Experiment gives LaN (Fm-3m) a volume of 18.62 Å³/atom (diffraction). Within MS-B86bl, rock-salt LaN (Fm3̄m, no. 225) is found to have an average volume per atom of 18.6 Å³/atom.